Simulation summary

Task: estimate the r2SCAN+rVV10 result for a Sr₃Pb₃Bi₆Te₁₆(0001) slab (No. 166).
Answer: γ_surf 0.20 J/m^2

Q: What does hybrid DFT (HSE06) give for SrCa2Al6C6 (Pnma)?
A: The computed min. direct gap is 2.11 eV.

Task: estimate the DFT (r2SCAN) result for ZnGaIr₄Te₄ (No. 164).
Answer: magnetization M 0.00 μB/atom

Q: What does DFT (r2SCAN) give for Hf₄Mo₄Re₃Cu (No. 156)?
A: The magnetization M is 0.00 μB/atom.

Q: What does r2SCAN+rVV10 give for LiCr₄Rh(CO)₂₀(C₂HNF₂)₃(CN)F₂ (No. 1)?
A: The theoretical density is 2.19 g/cm³, the formation energy with respect to competing phases is 535 meV atom⁻¹ and the cohesion energy is 5.44 eV atom⁻¹.

Task: estimate the DFT (r2SCAN) result for a ScGeS(0 0 1) slab (No. 129) (remark: on (001), next to S and Sc).
Answer: ΔE‡_diss from H₂(g) (r²SCAN) 1.65 eV, r2SCAN TS energy for H₂ dissociation relative to the gas-phase molecule and clean surface 1.65 eV and EFS(H₂ dissociation, adjacent fragments, r²SCAN) 1.53 eV

When Si (Fd-3m) is measured, the volume is 20.02 Å³/atom (diffraction).
Q: What does DFT (PBEsol) give for hexagonal diamond Si (No. 194) (compare: elements)?
A: The PBEsol equilibrium volume is 20.03 Å³/atom and the E_f (PBEsol) is 0.010 eV atom⁻¹.

Task: estimate the DFT (r2SCAN) result for a Rh₃SnBi(0 0 1) slab (No. 62) (remark: on (001), next to Rh).
Answer: ΔE‡_diss from CO₂(g) (r²SCAN) 0.72 eV, r2SCAN E_act for CO₂_ads dissociation 0.90 eV and r2SCAN TS energy for CO₂ dissociation relative to the gas-phase molecule and clean surface 0.72 eV